{"compound": "LuNi2B2C", "space_group": "I4/mmm", "method": "PET-OMAD-S (machine-learned potential)", "G_Hill [GPa]": 74.63, "VRH Young's modulus [GPa]": 198.2, "C11 [GPa]": 272.7, "C12 [GPa]": 160.4, "C13 [GPa]": 135.6, "C33 [GPa]": 322.9, "experiment": "C11 293.9 GPa (77 K, ultrasonic phase method), C12 163.4 GPa (77 K, ultrasonic phase method), C33 306.8 GPa (77 K, ultrasonic phase method)"}
{"compound": "barium lead fluoride BaPbF₄", "space_group": "P4/mmm", "method": "PET-OMAD-S (machine-learned potential)", "G_Hill [GPa]": 18.20, "VRH Young's modulus [GPa]": 49.82, "Γ-point frequency of the computational cell's topmost phonon branch [cm⁻¹]": 315.4, "ΔE_mix vs. Fm-3m PbF₂ and Fm-3m BaF₂ [meV atom⁻¹]": 3.265, "Poisson's ratio νH in the Hill approximation": 0.368, "longitudinal wave speed cL in a polycrystal [km s⁻¹]": 3.698}
{"compound": "PtK2", "space_group": "Fm-3m", "method": "PET-OMAD-S (machine-learned potential)", "G_Hill [GPa]": 13.87, "VRH Young's modulus [GPa]": 28.32, "C11 [GPa]": 31.46, "C12 [GPa]": -0.97, "C44 [GPa]": 12.50, "Poisson's ratio νH in the Hill approximation": 0.021}
{"compound": "elemental silicon (Si)", "method": "DFT (PBEsol)", "G_Hill [GPa]": 61.62, "VRH Young's modulus [GPa]": 151.6, "C11 [GPa]": 156.4, "C12 [GPa]": 62.39, "C44 [GPa]": 73.83, "Poisson's ratio νH in the Hill approximation": 0.230, "experiment": "shear modulus 66.7 GPa (298 K, Voigt-Reuss-Hill average), Young's modulus 165 GPa (bulk), C11 165.7 GPa (single crystal, 298 K, adiabatic), C12 63.9 GPa (cubic, single crystal, 298 K), C44 80 GPa (cubic), Poisson's ratio 0.22 (298 K)"}
{"compound": "HfSiC2", "space_group": "P3m1", "method": "MACE-MPA-0 (machine-learned potential)", "remark": "doubtful: it relaxed to a cell whose proportions differ from the given one's by over 8%", "G_Hill [GPa]": 51.37, "VRH Young's modulus [GPa]": 139.3, "C11 [GPa]": 260.9, "C12 [GPa]": 154.6, "C13 [GPa]": 118.8, "C33 [GPa]": 186.6}
{"compound": "GaBAs₂", "space_group": "R3m", "method": "DFT (PBEsol)", "G_Hill [GPa]": 64.73, "VRH Young's modulus [GPa]": 157.5, "C11 [GPa]": 175.3, "C12 [GPa]": 45.38, "C13 [GPa]": 42.58}
{"compound": "indium monoantimonide (InSb)", "method": "DFT (PBEsol)", "G_Hill [GPa]": 20.67, "VRH Young's modulus [GPa]": 53.38, "C11 [GPa]": 60.98, "C12 [GPa]": 33.35, "C44 [GPa]": 27.09, "Poisson's ratio νH in the Hill approximation": 0.291, "experiment": "shear modulus 23 GPa (isotropic average), Young's modulus 61.9 GPa (zincblende, isotropic polycrystal average), C11 67.2 GPa (single crystal, 298 K, adiabatic), C12 38 GPa, C44 30.2 GPa (ZnS type, single crystal, adiabatic), Poisson's ratio 0.298 (isotropic average of measured elastic constants)"}
{"compound": "niobium vanadium iron antimonide NbV₃Fe₄Sb₄", "space_group": "P-43m", "method": "DFT (PBEsol)", "G_Hill [GPa]": 65.48, "VRH Young's modulus [GPa]": 175.1, "Γ-point frequency of the computational cell's topmost phonon branch [cm⁻¹]": 346.0, "ΔE_mix vs. F-43m NbFeSb and F-43m VFeSb [meV atom⁻¹]": 11.21, "Poisson's ratio νH in the Hill approximation": 0.337, "longitudinal wave speed cL in a polycrystal [km s⁻¹]": 5.677}
{"compound": "lanthanum cadmium germanide LaCd₂Ge₂", "space_group": "P-3m1", "method": "MACE-MPA-0 (machine-learned potential)", "G_Hill [GPa]": 27.38, "VRH Young's modulus [GPa]": 70.67, "C11 [GPa]": 113.3, "C12 [GPa]": 40.94, "C13 [GPa]": 35.46, "C33 [GPa]": 70.77}
{"compound": "L12 lanthanum tristannide", "method": "PET-OMAD-S (machine-learned potential)", "G_Hill [GPa]": 16.51, "VRH Young's modulus [GPa]": 45.28, "C11 [GPa]": 67.58, "C12 [GPa]": 53.94, "C44 [GPa]": 29.41, "Γ-point frequency of the computational cell's topmost phonon branch [cm⁻¹]": 139.4, "experiment": "Young's modulus 64 GPa (nanoindentation), C11 70.5 GPa (295 K, inelastic neutron scattering), C12 42 GPa (295 K, inelastic neutron scattering), C44 33.5 GPa (295 K, inelastic neutron scattering)"}
{"compound": "magnesium mercury telluride MgHg₂Te₃", "space_group": "P3m1", "method": "DFT (PBEsol)", "G_Hill [GPa]": 12.55, "VRH Young's modulus [GPa]": 34.06, "C11 [GPa]": 61.50, "C12 [GPa]": 32.47, "C13 [GPa]": 26.71, "C33 [GPa]": 61.65}
{"compound": "NaCl-type lithium bromide", "method": "DFT (PBEsol)", "G_Hill [GPa]": 19.14, "VRH Young's modulus [GPa]": 47.08, "C11 [GPa]": 53.13, "C12 [GPa]": 16.94, "C44 [GPa]": 19.88, "experiment": "shear modulus 15.06 GPa (rock salt, 295 K, Hill average of single-crystal elastic constants, ultrasonic pulse), Young's modulus 37.67 GPa (NaCl structure, polycrystal, 298 K, Voigt-Reuss-Hill average of single-crystal constants, from single-crystal elastic constants), C11 39.4 GPa (300 K), C12 18.8 GPa (rock salt, single crystal), C44 19.1 GPa (single crystal, 298 K)"}
{"compound": "barium hydride nitride (Ba₂NH)", "space_group": "R-3m", "system": "+0.5% biaxial strain in the (0001) plane", "method": "DFT (PBEsol)", "G_Hill [GPa]": 21.20, "VRH Young's modulus [GPa]": 53.15, "C11 [GPa]": 73.86, "C12 [GPa]": 24.04, "C13 [GPa]": 19.68}
{"compound": "NbZr₂CN₂", "space_group": "P3m1", "method": "PET-OMAD-S (machine-learned potential)", "G_Hill [GPa]": 145.8, "VRH Young's modulus [GPa]": 365.6, "C11 [GPa]": 424.3, "C12 [GPa]": 137.6, "C13 [GPa]": 176.7, "C33 [GPa]": 395.0}
{"compound": "perovskite barium metastannate", "system": "at 20 GPa", "method": "PET-OMAD-S (machine-learned potential)", "G_Hill [GPa]": 127.2, "VRH Young's modulus [GPa]": 324.6, "C11 [GPa]": 440.4, "C12 [GPa]": 142.7, "C44 [GPa]": 114.5, "Poisson's ratio νH in the Hill approximation": 0.276, "experiment": "BaSnO3 (cubic, Pm-3m) at ambient pressure: shear modulus 99.9 GPa (ceramic), Young's modulus 244 GPa (ceramic), Poisson's ratio 0.22 (ceramic, 298 K, about 95% dense, derived from measured E and G)"}
{"compound": "half-Heusler LiMgAs", "method": "PET-OMAD-S (machine-learned potential)", "G_Hill [GPa]": 33.93, "VRH Young's modulus [GPa]": 83.41, "C11 [GPa]": 93.86, "C12 [GPa]": 30.13, "C44 [GPa]": 35.38, "Γ-point frequency of the computational cell's topmost phonon branch [cm⁻¹]": 393.3}